BiSbS₃ (R3m) by PET-MAD-S 1.6+D3(BJ) (machine-learned potential) (remark: without LO-TO splitting) => highest Γ-point phonon frequency 284 1/cm
tin platinum sulfide SnPtS₄ (P2/m), +0.5% biaxial strain parallel to (100) by PBE+D3(BJ) (remark: without LO-TO splitting) => highest Γ-point phonon frequency 330 1/cm
InBN₂ (P-6m2) by LDA (remark: without LO-TO splitting) => highest Γ-point phonon frequency 950 1/cm
PtCuCo intermetallic (F-43m) by PET-OMat-S (machine-learned potential) (remark: without LO-TO splitting) => highest Γ-point phonon frequency 255 1/cm
titanium oxide TiO₂ (P3₂21), -1.6% biaxial strain parallel to (0001) by PBE (remark: without LO-TO splitting) => highest Γ-point phonon frequency 963 1/cm; vs measured: unstrained TiO2 (rutile, P42/mnm): highest zone-centre phonon 826 cm⁻¹ (Raman-active B2g mode)
In₆AlP₅As₂ (R3m) by PET-OMat-S (machine-learned potential) (remark: without LO-TO splitting) => highest Γ-point phonon frequency 361 1/cm
magnesium antimonide Mg₃Sb₂ (P-3m1) by vdW-DF-C09 (remark: without LO-TO splitting) => highest Γ-point phonon frequency 258 1/cm
Cd₂Zn₂Se₃Te (Pmm2) by PET-MAD-S 1.6 (machine-learned potential) (remark: without LO-TO splitting) => highest Γ-point phonon frequency 206 1/cm
Hf₂Au intermetallic (I4/mmm) by PBEsol (remark: without LO-TO splitting) => highest Γ-point phonon frequency 168 1/cm
magnesium tin nitride MgSnN₂ (R3m) by r2SCAN (remark: without LO-TO splitting) => highest Γ-point phonon frequency 679 1/cm
wurtzite InAs (P63mc) by PET-MAD-S 1.6 (machine-learned potential) (remark: without LO-TO splitting) => highest Γ-point phonon frequency 210 1/cm; vs measured: InAs (P63mc): highest zone-centre phonon 217.2 cm⁻¹ (nanostructure, 78 K, Raman scattering)
Ge₂ZrTiO₆ (Pmm2) by LDA (remark: without LO-TO splitting) => highest Γ-point phonon frequency 806 1/cm
Cd₄SSeTe₂ (Pm), +3% biaxial strain parallel to (001) by Stillinger-Weber (force field) (remark: without LO-TO splitting) => highest Γ-point phonon frequency 332 1/cm
Sn₂SbTaO₆ (Pmm2) by SevenNet-0 (machine-learned potential) (remark: without LO-TO splitting) => highest Γ-point phonon frequency 833 1/cm
B1 CrN by PBE+D2 (remark: not the ground state; doubtful; without LO-TO splitting) => highest Γ-point phonon frequency 242 1/cm; vs measured: CrN (Fm-3m): highest zone-centre phonon 403 cm⁻¹ (film, 300 K, far-infrared ellipsometry)
magnesium aluminum zirconium oxide MgAl₂ZrO₆ (Imm2) by PBEsol (remark: without LO-TO splitting) => highest Γ-point phonon frequency 760 1/cm